BiAl(BO3)2 (R-3)
functional: r2SCAN
energy of formation: -2.48 eV/atom

tetragonal ordered Mg0.2Zn0.8Se (I-4)
functional: r2SCAN+rVV10
energy of formation: -0.94 eV/atom

monoclinic ZnFe3Sb8 (P2/m)
functional: r2SCAN
energy of formation: 0.09 eV/atom

hexagonal Al10Rh3Co (P63/mmc)
functional: r2SCAN
energy of formation: -0.72 eV/atom

orthorhombic In2Au2Sr (Pnma)
functional: r2SCAN+rVV10
energy of formation: -0.62 eV/atom

tetragonal Pt5MnSb (P4/mmm)
functional: r2SCAN
energy of formation: -0.45 eV/atom

orthorhombic AgK2As (Cmcm)
functional: HSE06
energy of formation: -0.44 eV/atom

Rh2InGa (P4/mmm)
functional: r2SCAN
energy of formation: -0.62 eV/atom

orthorhombic CdPtSc (Cmcm)
functional: r2SCAN
energy of formation: -0.88 eV/atom

B2 GaIr, spin-unpolarized
functional: r2SCAN
energy of formation: -0.43 eV/atom
observed: GaIr (Pm-3m): formation enthalpy -86.6 kJ/mol (give or take 0.019, by direct synthesis calorimetry)

SrLaAuS3 (Cmcm)
functional: r2SCAN+rVV10
energy of formation: -1.83 eV/atom

rhombohedral Sn2Te2Se (R-3m)
functional: r2SCAN+rVV10
energy of formation: -0.30 eV/atom

rhombohedral In2LaTe4 (R-3m)
functional: rev-vdW-DF2
energy of formation: -0.65 eV/atom

SrTiN2 (P4/nmm)
functional: r2SCAN
energy of formation: -1.61 eV/atom

orthorhombic CuZr4N2 (Cmcm)
functional: r2SCAN
energy of formation: -1.24 eV/atom

tetragonal Ti4Sr3BaO12 (P4/mmm)
functional: r2SCAN
energy of formation: -3.44 eV/atom